First-principles data

PBE+D3(BJ) run on ordered W0.75Mo0.25Se1.5Te0.5 [No. 25], +1.8% [010]/[001] shear strain finished: calculated electronic band gap = 0.8 eV
HSE06 hybrid DFT run on In4Al2As5Sb [No. 8], +2% (100) biaxial strain finished: calculated direct gap Eg,dir = 0.694 eV
GGA-PBEsol run on Ti-Nb-Co compound Ti3NbCo12 [No. 65], under an applied pressure of 2.5 GPa finished: electronic density of states near the Fermi level (within about 0.4 eV) = 1.244 states/eV per atom
PET-OMat-S (machine-learned potential) run on Zr8Al4CN3 [P-3m1] finished: bulk modulus B = 125 GPa
rev-vdW-DF2 run on boron nitride [No. 42], [010] axis strained uniaxially by -3% finished: longest center-to-vertex distance in the N coordination polyhedron = 1.450 angstrom, average transverse strain = -0.004 %
SevenNet-0 (machine-learned potential) run on Co-Ag-Cu compound Co2AgCu [No. 160] finished: lowest optical phonon frequency at Γ (imaginary shown as negative) = 49.24 cm^-1
GGA-PBEsol run on Ga8P3NAs4 [No. 160], +0.75% (0001) biaxial strain finished: a = 7.739 angstrom, cell length c = 18.81 angstrom, D_calc = 4.925 g/cm³, mean nearest-neighbor separation = 2.269 angstrom, shortest As–X distance (X in the first shell) = 2.387 angstrom, longest center-to-vertex distance in the As coordination polyhedron = 2.475 angstrom
AM05 run on HfTiW2Mo2 [Imm2], +2% biaxial strain in the (001) plane, other dimensions held finished: calculated electronic band gap = 0.0 eV
vdW-DF-C09 run on KLaTi2O6 (potassium lanthanum titanium oxide) [No. 123] finished: calculated electronic band gap = 1.9 eV
r2SCAN meta-GGA run on 14H-silicon carbide, [1-100] axis strained uniaxially by -1.6% finished: calculated electronic band gap = 2.0 eV; vs experiment: unstrained SiC (4H, P63mc): band gap = 3.23 eV (approximate)
r²SCAN+D3(BJ) run on LaNaTi2O6 (lanthanum sodium titanium oxide) [No. 123] finished: calculated electronic band gap = 2.4 eV
GGA-PBE run on Ru-Rh-Al compound RuRhAl2 [No. 225], keeping the RuCoAl2 lattice finished: electronic density of states near the Fermi level (within about 0.2 eV) = 0.265 states/eV per atom, avg. Fermi velocity vF = 8.493 10⁵ m/s
DFT-LDA run on beta-In2Se3 [R-3m] finished: E_form = -0.5 eV/atom; vs experiment: In2Se3 (hexagonal): formation enthalpy = -343 kJ/mol, or -0.711 eV/atom
GGA-PBEsol run on beta-silicon nitride [No. 176], +1% (0001) biaxial strain finished: a = 7.703 angstrom, cell length c = 2.900 angstrom, D_calc = 3.127 g/cm³, mean nearest-neighbor separation = 1.745 angstrom, shortest Si–X distance (X in the first shell) = 1.745 angstrom, longest center-to-vertex distance in the Si coordination polyhedron = 1.753 angstrom; vs experiment: unstrained Si3N4 (P63/m): a = 7.602, c = 2.906 Å (150 K, diffraction); unstrained Si3N4 (β, P63/m): density = 3.2 g/cm³ (whisker)
WC run on PtNi3GeSi3 [Pm], at 9 GPa finished: electronic density of states near the Fermi level (within about 0.2 eV) = 0.282 states/eV per atom
GGA-PBEsol run on GeBiSbTe4, 2D sheet (remark: doubtful) finished: electron affinity = 4.2 eV
SevenNet-0 (machine-learned potential) run on HfTaCrN3 (hafnium tantalum chromium nitride) [No. 44] finished: bulk modulus B = 272 GPa
GGA-PBEsol run on Lu-Co-Ga compound Lu2CoGa8 [No. 123] finished: calculated electronic band gap = 0.0 eV; vs experiment: band gap = 0 eV (a metal, no gap)
DFT-LDA run on zirconium tetrachloride [No. 13], +3.6% [001]/[010] shear strain finished: strain energy = 1.247 meV per atom, σ_shear = 0.441 GPa
GGA-PBE run on HfSn3O8 (hafnium tin oxide) [No. 38] finished: calculated electronic band gap = 1.6 eV
GGA-PBEsol run on Co-Ga compound CoGa [No. 221], keeping the CoFe lattice finished: net magnetization = 0.0 μ_B/atom
rev-vdW-DF2 run on ordered Sn0.5Ge0.5O [No. 129], +3% biaxial strain in (001), no Poisson relaxation finished: lowest optical phonon frequency at Γ (imaginary shown as negative) = -125.9 cm^-1
DFT-LDA run on Pd3Si2 (palladium silicide) [No. 187] finished: electronic density of states near the Fermi level (within about 0.2 eV) = 0.472 states/eV per atom
GGA-PBEsol run on Co-Cu-Al compound Co2CuAl2 [No. 160] finished: volume = 12 A^3/atom